{"formula": "Mg4ZnSe5", "sg": "R3m", "xc": "r2SCAN meta-GGA", "enthalpy of formation [eV atom⁻¹]": -1.34}
{"formula": "Cu2 K1 Se4 V1", "sg": "Ama2", "xc": "r2SCAN meta-GGA", "ρ [g cm⁻³]": 4.46, "decomposition energy (negative if stable) [meV/atom]": -4, "energy of cohesion [eV atom⁻¹]": 3.75}
{"formula": "Sn1 Te4 Tl2 Zn1", "sg": "I-42m", "xc": "r2SCAN+rVV10", "bulk modulus B0 [GPa]": 28}
{"formula": "Hf1 In2 O5", "sg": "Cmcm", "xc": "r2SCAN meta-GGA", "elongation of the crystal's equilibrium form": 1.11, "flatness of the equilibrium crystal shape": 1.04, "area fraction of the dominant facet family in the Wulff shape [%]": 43, "Wulff-averaged surface energy [J/m²]": 1.03, "E_form (5 nm NP) [eV atom⁻¹]": -2.382, "sphericity Ψ of the equilibrium particle shape": 0.875}
{"formula": "Sc5Si3", "sg": "P63/mcm", "case": "(11-22) surface", "xc": "r2SCAN meta-GGA", "E_surf [J/m²]": 1.51}
{"formula": "Al3 Cu2 Tb1", "sg": "P6/mmm", "case": "H at an interstitial site (H_i)", "xc": "r2SCAN meta-GGA", "remark": "4f moments left out", "binding energy of a single interstitial H atom [eV]": -0.34, "relaxation volume of one H interstitial [Å3]": 1.3, "M_tot(host cell + one H atom) − M_tot(host cell) [μB]": 0.00}
{"formula": "B4 W1", "sg": "P6_3/mmc", "case": "face: (1 0 0), rich: B", "xc": "DFT (PBEsol)", "surface formation energy of the most stable termination of the (100) facet at the upper limit of the boron chemical potential [J/m²]": 3.07, "work function of the energetically preferred (100) termination in the boron-rich limit [eV]": 5.26}
{"formula": "Ca16 F7 I1 N8", "sg": "P-1", "xc": "HSE06 hybrid DFT", "calculated electronic band gap [eV]": 2.96}
{"formula": "Ag2 Ge1 Hg1 Se2 Te2", "sg": "C2", "case": "(100) slab", "xc": "HSE06, as a correction to r2SCAN+rVV10", "HSE06 ionization potential of the most stable surface [eV]": 5.11, "E_vac − EC (HSE06) [eV]": 4.46}
{"formula": "Ca2 Ga1 O6 Sb1", "sg": "P2_1/c", "xc": "r2SCAN meta-GGA", "cell volume per atom [A^3/atom]": 11.4}
{"formula": "B1 S1 Ta2", "sg": "P6_3/mmc", "xc": "r2SCAN+rVV10", "bulk modulus B0 [GPa]": 207}
{"formula": "Mg8 O32 P8 Sr3 Y1", "sg": "P3", "xc": "PBE0", "cell volume per atom [A^3/atom]": 13.6}
{"formula": "Se4 Tl3 V1", "sg": "I-43m", "xc": "r2SCAN meta-GGA", "cell volume per atom [A^3/atom]": 29.9}
{"formula": "As8 Ga31 Re1 Sb24", "sg": "Cm", "xc": "r2SCAN+rVV10", "cell volume per atom [A^3/atom]": 26.8}
{"formula": "Ir1 Si1 Ta1", "sg": "Pnma", "xc": "r2SCAN+rVV10", "total magnetic moment per atom [Bohr magnetons per atom]": 0.00}
{"formula": "Pd7Te", "sg": "Fm-3m", "xc": "r2SCAN meta-GGA", "enthalpy of formation [eV atom⁻¹]": -0.12}
{"formula": "Ga1 La1 Pd1", "sg": "Pnma", "case": "(101) slab", "xc": "r2SCAN meta-GGA", "r²SCAN adsorption energy of C [eV]": 2.297, "CH3 adsorption energy using the regularized-restored SCAN (r²SCAN) functional [eV]": 0.28, "difference in adsorption energy (C minus CH3) at the r2SCAN level [eV]": 2.02}
{"formula": "Bi1 Ca2 O6 V1", "sg": "Cmc2_1", "xc": "r2SCAN meta-GGA", "ρ [g cm⁻³]": 4.93, "decomposition energy (negative if stable) [meV/atom]": -41, "energy of cohesion [eV atom⁻¹]": 5.50}
{"formula": "Zr2Pd2Au", "sg": "Cmcm", "xc": "r2SCAN meta-GGA", "ρ [g cm⁻³]": 10.74, "decomposition energy (negative if stable) [meV/atom]": 37, "energy of cohesion [eV atom⁻¹]": 5.31, "Fermi-level density of states [per eV per atom]": 0.57}
{"formula": "B1 In7 P8 S8 Zn8", "sg": "P1", "case": "(01-1) slab", "xc": "r2SCAN meta-GGA", "E_surf [J/m²]": 0.75}
{"formula": "Na3 Sb3 Sn1", "sg": "Cm", "xc": "r2SCAN+rVV10", "total magnetic moment per atom [Bohr magnetons per atom]": 0.00}
{"formula": "YAlSi", "sg": "I41md", "case": "no spin", "experiment": "YAlSi (Cmcm): volume = 19.57 Å³/atom (diffraction)", "xc": "r2SCAN+rVV10", "cell volume per atom [A^3/atom]": 20.2}
{"formula": "N4 Ta2 Y1", "sg": "Cmcm", "case": "compare: mixture", "xc": "DFT (PBEsol)", "V_PBEsol [A^3/atom]": 11.49, "PBEsol formation enthalpy ΔHf at 0 K [eV atom⁻¹]": -1.488}
{"formula": "Zr4PtGa", "sg": "P4/mcc", "case": "(211) surface", "xc": "r2SCAN meta-GGA", "adsorption energy of the undissociated H2O molecule with the r²SCAN meta-GGA [eV]": -1.11}
{"formula": "Cd1 Ga4 Sb4 Se1", "sg": "Imm2", "xc": "the study of doping limits (r2SCAN, against HSE06's band edges)", "p-type doping limit above the VBM [eV]": -0.39, "n-type dopability limit below the conduction-band minimum (CBM) [eV]": -0.10, "larger of the n-type and p-type doping limits [eV]": -0.10}
{"formula": "Al5 Ge1", "sg": "Cmmm", "case": "(131) slab", "xc": "DFT (PBEsol)", "E_surf [J/m²]": 0.84}
{"formula": "Li3 Pa1 Se4", "sg": "P2/c", "xc": "HSE06 hybrid DFT", "calculated electronic band gap [eV]": 2.26}
{"formula": "As1 Cu1 Ga2 Te2", "sg": "Cc", "xc": "the study of doping limits (r2SCAN, against HSE06's band edges)", "p-type doping limit above the VBM [eV]": -0.13, "n-type dopability limit below the conduction-band minimum (CBM) [eV]": 0.50, "larger of the n-type and p-type doping limits [eV]": 0.50}
{"formula": "Co4 Ni5", "sg": "I4/mmm", "xc": "r2SCAN meta-GGA", "shear modulus G [GPa]": 92, "tensile modulus [GPa]": 242}
{"formula": "B1 Ga1 Ta4", "sg": "P4/mcc", "case": "(100) slab", "xc": "the study of adsorption in HSE06 (starting from r2SCAN's structures)", "ΔE_H* (HSE06) [eV]": -1.141}
{"formula": "Ni7 P4", "sg": "P-6m2", "xc": "r2SCAN meta-GGA", "ρ [g cm⁻³]": 6.85, "decomposition energy (negative if stable) [meV/atom]": 12, "energy of cohesion [eV atom⁻¹]": 4.70, "Fermi-level density of states [per eV per atom]": 0.64}
{"formula": "LuU2O2Se3", "sg": "I4/mmm", "xc": "r2SCAN meta-GGA", "cell volume per atom [A^3/atom]": 21.0}